tetragonal Ni3Ru2CoSi6 (P4mm)
functional: DFT-r2SCAN
electronic DOS in a window of about ±0.4 eV centered on the Fermi energy: 0.412 states/eV per atom

monoclinic MnN2Se2 (C2/m), parallel spin configuration
functional: HSE12
magnetization M: 0.6 μB per atom

rhombohedral Ag3K3SbAs (R3m), at p = 6 GPa
functional: DFT-HSE06
theoretical lowest direct band-gap energy E_dir: 1.460 eV
median optical transition energy E_med: 3.636 eV

trigonal SnZnCa2BaSiO8 (P3)
functional: DFT-HSE06
theoretical lowest direct band-gap energy E_dir: 4.657 eV

rhombohedral Mo3NbHf2 (R-3m)
functional: DFT (LDA)
mean atomic volume: 18 Å3/atom

tetragonal NiRu2Mo (P4/mmm), +1.6% uniaxial strain parallel to [100]
functional: OFR2
electronic DOS in a window of about ±0.2 eV centered on the Fermi energy: 0.674 states/eV per atom
mean magnitude of the group velocity on the Fermi surface: 4.525 10⁵ m/s

trigonal Sn2FeBa3O9 (P-3m1), at p = 10 GPa
functional: MS1
remark: doubtful: the cell isn't fully relaxed
mean atomic volume: 13 Å3/atom

trigonal Al3PtTiTa (P-3m1), ordered P-3m1 structure with 62% unlike-atom pairs
functional: EAM (force field)
remark: doubtful: it relaxed to a cell whose proportions differ from the given one's by over 8%
polycrystalline transverse sound velocity: 1.699 km/s
elastic-constant Debye temperature TD: 224.0 K

CSe2 (Pbcn)
functional: r2SCAN+D3(BJ)
mean atomic volume: 30 Å3/atom

monoclinic Nb7Ta2 (C2/m)
functional: DFT-r2SCAN
mean atomic volume: 18 Å3/atom

triclinic C18H10F3NO6S4 (P-1), at p = 2 GPa
functional: M06-HF
theoretical lowest direct band-gap energy E_dir: 6.708 eV

tetragonal Al3Cr4Hf (P4/mmm)
functional: DFT-PBEsol
longitudinal wave speed cL in a polycrystal: 6.104 km/s
polycrystalline transverse sound velocity: 3.598 km/s
elastic-constant Debye temperature TD: 488.3 K

hexagonal FeNbAs (P-62m)
functional: PBEsol+DMFT
remark: not the ground state
largest lasting magnetic moment of any d shell in the paramagnetic regime: 0.618 μ_B
max. d-shell μ_inst: 1.845 μ_B
mass enhancement m*/m: 1.729

Pb2TiO4 (I4/mmm), at 3 GPa
functional: DFT-PBEsol
mean atomic volume: 14 Å3/atom

CdHgZn2Te4 (Cm)
functional: Stillinger-Weber (force field)
bulk modulus B: 48 GPa

orthorhombic Ga2GeO5 (Pnnm), at p = 5 GPa
functional: DFT-r2SCAN
maximum distance from Ga to its first-shell neighbors: 2.083 angstrom
ΔV/V: -3.377 %

tetragonal LaGeTaO6 (P42nm)
functional: SevenNet-0 (machine-learned potential)
remark: without LO-TO splitting
highest optical phonon frequency at Γ: 760 cm-1

triclinic C10H14O4Pt (P-1), at p = 4 GPa
functional: r2SCAN+D3(BJ)
maximum distance from Pt to its first-shell neighbors: 1.978 angstrom
ΔV/V: -15.57 %

tetragonal BaSrCa4P2Bi2 (P4mm), ordered P4mm structure with 100% unlike-atom pairs
functional: DFT-HSE06
ΔE relative to the I4mm configuration: 3.767 meV per atom

Sc2SbSe (R-3m), -2.4% biaxial strain in the (11-20) plane
functional: DFT-HSE06
theoretical energy gap: 0.0 eV

orthorhombic GaZn2Sc (Cmcm)
functional: DFT-r2SCAN
formation energy per atom: -0.4 eV/atom

FeB (Pnma), spins parallel
functional: DFT-PBEsol
mean atomic volume: 8 Å3/atom
measured: FeB (Pnma): volume 8.23 Å³/atom (300 K, diffraction)

monoclinic Si8H19AlCl2N2 (P21)
functional: mBJ
remark: doubtful
electron effective mass: 3.74 m_e

Hf5ZrSn2Ge (Amm2), -1.2% uniaxial strain along [010]
functional: DFT-r2SCAN
maximum distance from Zr to its first-shell neighbors: 3.365 angstrom
average strain perpendicular to the loading direction: 0.378 %